## La₃LuO₆ (space group Cm, #8), (0 1 0) facet, 5.8 Å thick film
r2SCAN results
remark: doubtful: the cell's symmetry or starting geometry may have kept it from a lower structure
specific surface energy: 1.16 J m-2

## K3TaSb2O9 (space group Cmmm)
PBEsol results
me*: 0.23 m₀

## IrCo₃Si₄ (space group R3, #146)
MACE-MPA-0 (machine-learned potential) results
Hill shear modulus: 115.4 GPa
Young's modulus (Voigt–Reuss–Hill average): 300.2 GPa
elastic constant C11: 396.9 GPa
elastic constant C12: 165.7 GPa
elastic constant C13: 176.5 GPa
elastic constant C33: 435.8 GPa

## GeSnO₄ (space group Cmmm, #65), Al on the Ge site, 1 of 4 replaced
PBE results
calculated widest DOS gap near the Fermi level EF: 1.453 eV
calculated electronic gap between occupied and empty levels: 0.000 eV

## In₃GaN₄ (space group P3m1, #156), neutral N-site vacancy (site 3 of 4), supercell of 32 atoms
HSE06+D3(BJ) results
calculated widest DOS gap near the Fermi level EF: 1.220 eV
calculated electronic gap between occupied and empty levels: 0.000 eV
net spin magnetic moment per cell: 0.998 μ_B
maximum local spin moment: 0.095 μ_B

## calcite-type InBO3 (space group R-3c), neutral H interstitial, 40-atom cell, from the pure elements
r2SCAN results
E_f: 2.48 eV

## Zr₂NbN₃ (space group P-3m1, #164), (10-10) facet, 11.0 Å thick film
PBEsol results
specific surface energy: 2.67 J m-2

## HfZrN₂I₂ (space group R3m, #160), two-dimensional structure, 3-layer
PBE+D3(BJ) results
average nearest-neighbour interatomic distance: 2.450 Å
thickness excluding van der Waals radii: 27.76 Å
mean spacing of neighbouring layers: 10.40 Å

## TiSn₃S₇Se (space group Cm, #8)
PET-OMat-S+D3(BJ) (machine-learned potential) results
formation enthalpy: -0.68 eV/atom

## NbC, (001) thin film, roughly 9 Å in thickness, outermost Nb sites occupied by Hf
PBE results
average nearest-neighbour interatomic distance: 2.224 Å
thickness excluding van der Waals radii: 6.876 Å
distance from a substituted site to the nearest host atom in the film: 2.215 Å

## pilsenite (Bi₄Te₃), Se on the Te site (3-fold site), 1 of 12 replaced
r2SCAN+rVV10 results
ΔE_sub: -0.17 eV

## HfTiN2 (space group P4/mmm), (110) surface, 4.3 Å film
LDA results
specific surface energy: 1.78 J m-2

## alpha-Li₃Sb, (0001) facet, 12.5 Å thick film
PBE0@PBE results
calculated Eg^dir: 2.667 eV
measured: Li3Sb (Fm-3m): smallest direct gap = 3.1 eV (film, optical)

## Hf4Ni4AlSn (space group P4/m)
MACE-MPA-0 (machine-learned potential) results
Hill shear modulus: 56.71 GPa
Young's modulus (Voigt–Reuss–Hill average): 150.1 GPa
highest zone-center phonon frequency of the computed cell: 247.5 cm⁻¹

## beta-AlPt, (1 1 0) facet, 10.8 Å thick film
PBEsol results
calculated VBM–CBM gap: 0.00 eV
measured: bulk AlPt (P213): band gap = 0 eV (a metal, no gap)

## InB₂Sb₃ (space group Imm2, #44), (1 0 0) facet, 3.9 Å thick film
PET-OMAD-S (machine-learned potential) results
specific surface energy: 0.62 J m-2

## CaPbHfTiO₆ (space group Pm, #6)
SevenNet-0+D3(BJ) (machine-learned potential) results
volume per atom: 13.2 A^3/atom

## Mg₂SnO₄ (space group Pbam, #55), (1 0 0) facet, 10.4 Å thick film
PBEsol+D3 results
remark: doubtful: it includes the strain energy of another functional's geometry
specific surface energy: 1.96 J m-2

## Ga₄Se₃S, Pb on the Ga site (site 4 of 4) in a sheet, 1 of 16 replaced
PBEsol results
remark: doubtful
ΔE_sub: 1.79 eV

## InAlPSb (space group Pmm2), neutral Al-on-In antisite, 32-atom cell, from the pure elements
PET-OMat-S (machine-learned potential) results
E_f: -0.39 eV

## Mg₂ZnSSe₂ (space group I-4m2, #119), As on the Zn site, with 11.1% arsenic
r2SCAN results
calculated widest DOS gap near the Fermi level EF: 0.921 eV
calculated electronic gap between occupied and empty levels: 0.387 eV

## NbSTe (space group R3m, #160), two-dimensional structure, 2-layer
rSCAN results
remark: doubtful
work function Φ: 5.08 eV

## NaBiH₆ (space group R-3, #148), Sn on the Bi site, 1 of 4 replaced
r2SCAN+rVV10 results
remark: doubtful: it includes the strain energy of another functional's geometry
ΔE_sub: -0.70 eV

## In2Ga2AlP5 (space group R3m), (11-20) surface, 7.9 Å film
PET-OMAD-S (machine-learned potential) results
specific surface energy: 0.76 J m-2